Computed values

| Crystal | Space group | System | Method | Remark | Result | measured |
|---|---|---|---|---|---|---|
| L12 AuCu3 | Pm-3m | at 12 GPa | PBEsol | - | a 3.637 Å; calculated density 13.38 g cm⁻³; mean distance to the closest neighbouring atom 2.572 Å; smallest first-neighbour distance of copper 2.572 Å; longest Cu–X distance (X = first-shell neighbor) 2.572 Å; ΔV/V<sub>0</sub> -5.692 % | AuCu3 (L1_2, Pm-3m) at ambient pressure: a = 3.75 Å |
| palladium | - | +2.25% biaxial strain in the (001) plane | r²SCAN | - | ab-plane electron-phonon resistivity at 300 K 9.619 μΩ·cm; phonon-limited electrical resistivity ρ<sub>c</sub> at 300 K 10.21 μΩ·cm; electron-phonon coupling parameter 0.425; electron mean free path λ (300 K) 7.387 nm | unstrained Pd (Fm-3m): resistivity 10.73 μΩ cm (polycrystal, 298 K), resistivity 11 μΩ cm (bulk) |
| tantalum hafnium nitride (TaHf<sub>2</sub>N<sub>3</sub>) | P-6m2 | on the lattice of TaNb2N3 | PBE | - | N(E) within ~0.2 eV of E<sub>F</sub> 0.519 states/eV per atom | - |
| Li<sub>2</sub>RhIn intermetallic | F-43m | - | LDA | - | volume per atom 15 Å3/atom | - |
| TiTaCu2 | P-6m2 | - | PBEsol | - | c-axis resistivity scaling figure of merit (ρ<sub>0λ</sub>) 8.994 10⁻¹⁶ Ω m² | - |
| AuCu3-type YPt<sub>3</sub> | - | - | r²SCAN | without LO-TO splitting | top zone-centre optical mode 196 1/cm | - |
| antifluorite dipotassium selenide | Fm-3m | - | PBEsol | - | volume per atom 36 Å3/atom | volume 37.69 Å³/atom (diffraction) |
| scandium aluminum nitride (ScAlN<sub>2</sub>) | R3m | -1.6% uniaxial strain along [1-100] | PET-MAD-S 1.6 (machine-learned potential) | - | volume per atom 12 Å3/atom | - |
| lithium fluoride | - | at 12 GPa | PET-OMAD-S (machine-learned potential) | - | volume per atom 7 Å3/atom | LiF (Fm-3m) at ambient pressure: volume 8.17 Å³/atom (diffraction) |
| hexagonal lanthanum oxysulphide | P-3m1 | - | r²SCAN | - | a 4.054 Å; c 6.955 Å; calculated density 5.734 g cm⁻³; mean distance to the closest neighbouring atom 2.541 Å; smallest first-neighbour distance of lanthanum 2.415 Å; longest La–X distance (X = first-shell neighbor) 2.426 Å | a = 4.052, c = 6.941 Å (Ce2O2S type), density 5.77 g/cm³ |
| RuIr intermetallic | P4/mmm | - | PBEsol | - | a 2.681 Å; c 3.804 Å; calculated density 17.80 g cm⁻³; mean distance to the closest neighbouring atom 2.681 Å | - |
| magnesium lead sulfide (Mg<sub>3</sub>PbS<sub>4</sub>) | Pm-3m | - | LDA | doubtful: it includes the strain energy of another functional's geometry | alloy formation enthalpy from the Fm-3m parent compounds PbS and MgS 150.7 meV/atom | - |
| indium(III) phosphide | - | at 6 GPa | LDA | - | average electron effective mass 0.07 m_e | InP (F-43m) at ambient pressure: electron mass 0.078 m_e (298 K) |
| tantalum vanadium carbide (TaVC<sub>2</sub>) | P-6m2 | on the lattice of TaNbC2 | r²SCAN | - | N(E) within ~0.2 eV of E<sub>F</sub> 0.351 states/eV per atom; average v<sub>F</sub> 3.692 10⁵ m/s; spin polarization ratio near the Fermi energy 4.73 %; largest local spin magnetic moment μ<sub>spin</sub> 0.952 μ_B | - |
| B1 rubidium bromide | - | at 3 GPa | PET-OMAD-S (machine-learned potential) | - | bulk modulus K 28 GPa | RbBr (rocksalt, Fm-3m) at ambient pressure: bulk modulus 13 GPa (293 K) |
| B1 potassium iodide | - | - | GW (G₀W₀@PBE) | - | computed smallest direct gap 6.222 eV | band gap 6.3 eV |
| fluorite-type cobalt disilicide | Fm-3m | at 20 GPa | PBEsol | - | room-temperature resistivity 7 μΩ·cm | CoSi2 (fluorite, Fm-3m) at ambient pressure: resistivity 15 μΩ cm (298 K, approximate) |
| CdS | P63/mmc | - | r2SCAN+D4 | - | relative energy vs. the wurtzite polymorph 108.5 meV/atom | - |
| beryllium tin sulfide (BeSnS<sub>2</sub>) | P3m1 | - | HSE06 | - | computed band gap E<sub>g</sub> 1.1 eV | - |
| AuAg<sub>2</sub>Sn intermetallic | P-6m2 | - | vdW-DF-cx | - | N(E) within ~0.2 eV of E<sub>F</sub> 0.286 states/eV per atom; average v<sub>F</sub> 11.54 10⁵ m/s | - |
| TaMoCN | P3m1 | - | r²SCAN | - | room-temperature resistivity 34 μΩ·cm | - |
| cubic ruthenium diselenide | - | - | PBEsol | - | shear modulus (VRH average) 102.8 GPa; aggregate Young's modulus Y (VRH) 254.3 GPa; C<sub>11</sub> 347.1 GPa; C<sub>12</sub> 68.29 GPa; C<sub>44</sub> 83.67 GPa | - |
| A15 Nb<sub>3</sub>Ga | - | - | r2SCAN+SOC | - | volume per atom 17 Å3/atom | volume 17.21 Å³/atom (diffraction) |
| Ca2ZnN2 | I4/mmm | - | PBEsol | - | direction-averaged hole mass m<sub>h</sub> (harmonic mean) 0.764 m_e | - |
| CsCl-type MgPd | Pm-3m | - | PBE | - | bulk modulus K 95 GPa | - |
| TaNbN2 | P-6m2 | 1 + 1 superlattice | r²SCAN | - | calculated density 11.58 g cm⁻³; mean distance to the closest neighbouring atom 2.224 Å; a 2.944 Å; c 5.763 Å; average distance from Ta to its 6 nearest neighbors 2.220 Å; average distance from Nb to its 6 nearest neighbors 2.236 Å | - |
| InTe | Fm-3m | at 3 GPa | PBEsol | - | volume per atom 28 Å3/atom | InTe (Fm-3m) at ambient pressure: volume 29.22 Å³/atom (diffraction) |
| rutile SnO2 | P42/mnm | started as rutile | PET-OMAD-S (machine-learned potential) | - | volume per atom 12 Å3/atom | volume 11.91 Å³/atom (diffraction) |
| body-centered cubic elemental silver | - | - | PET-MAD-S 1.6 (machine-learned potential) | - | volume per atom 18 Å3/atom | Ag (Fm-3m): volume 16.87 Å³/atom (diffraction) |
| iridium | - | +1.5% biaxial strain in the (001) plane | PBEsol | - | calculated density 22.33 g cm⁻³; mean distance to the closest neighbouring atom 2.712 Å; smallest first-neighbour distance of iridium 2.712 Å; longest Ir–X distance (X = first-shell neighbor) 2.749 Å; out-of-plane strain normal to (001) -1.217 % | unstrained Ir (Fm-3m): density 22.4 g/cm³ (from specific gravity) |
| B4 magnesium selenide | - | - | MS2 | - | computed band gap E<sub>g</sub> 3.4 eV | MgSe (zinc blende, F-43m): band gap 4.05 eV (300 K) |
| indium gallium nitride (InGaN<sub>2</sub>) | P-4m2 | - | LDA | - | volume per atom 13 Å3/atom | - |